First-principles data

Formula  Space group  Case  Method  Remark  Result  measured
trigonal Te  -  -  PET-OMat-S+D3(BJ) (machine-learned potential)  -  average volume per atom 32.7 Å3/atom  volume 33.94 Å³/atom (diffraction)
HfSiO4  P4/mmm  -  DFT-PBEsol  -  average volume per atom 9.3 Å3/atom  HfSiO4 (I41/amd): volume 10.73 Å³/atom (diffraction)
AgZn2GaS4  Pmn21, no. 31  -  PET-OMAD-S (machine-learned potential)  -  lowest q = 0 optical phonon frequency ν_opt (minus sign if imaginary) 45.21 cm-1  -
antiperovskite Co3InN  -  -  DFT-PBE  -  calculated E_gap 0.00 eV  -
GdLuBr6  -  sheet  hybrid DFT (HSE06)  -  total magnetic moment per atom 0.88 Bohr magnetons per atom  -
CdPbSe2  P-4m2, no. 115  -  DFT-PBEsol  -  ΔEf -0.38 eV atom⁻¹  -
Ba3HfSn2O9  P4/mmm  -  DFT-PBE  -  electron effective mass 0.23 m_0  -
Ti2TaVSi4  Pmm2  -  PET-OMat-S (machine-learned potential)  without LO-TO splitting  top zone-centre optical mode 393 cm-1  -
ScIn2GaN4  Cm, no. 8  -1.5% biaxial strain parallel to (001)  DFT-PBE  -  calculated smallest direct gap 1.073 eV  -
hexagonal diamond Sn  -  -  DFT (r2SCAN)  -  bulk modulus 43 GPa  Sn (tetragonal, I41/amd): bulk modulus 57 GPa (isothermal)
ReSeTe  P63mc  -  PW91  -  calculated E_gap 0.00 eV  -
CsNbF6  R-3, no. 148  -1.5% [0001] uniaxial strain, lateral dimensions fixed  optB88-vdW  -  calculated E_gap 5.34 eV  -
Ti3CoPd2Ge3  Amm2  +2% uniaxial strain along [001], other dimensions held  DFT (r2SCAN)  -  N(E) within ~0.2 eV of EF 0.711 states/eV per atom; total energy per atom referenced to zero strain 4.420 meV/atom; uniaxial stress (+ tensile, − compressive) 4.675 GPa  -
InB3N4  P-6m2, no. 187  -  rVV10  -  calculated E_gap 0.00 eV  -
NaMnBi  P4/nmm, no. 129  (110) in-plane biaxial strain of +1.5%, no out-of-plane cell relaxation  DFT (r2SCAN)  -  harmonic mean of the directional hole effective masses 0.243 m_0; largest local spin magnetic moment μ_spin 4.214 μ_B; total energy per atom referenced to zero strain 2.785 meV/atom; average in-plane stress (tensile positive) 0.901 GPa  unstrained NaMnBi (P4/nmm): ordered moment 4.5 μB (powder, for Mn, 16 K, neutron diffraction)
Sn2GeSi5  Cmm2  -  hybrid DFT (HSE06)  -  calculated E_gap 0.71 eV  -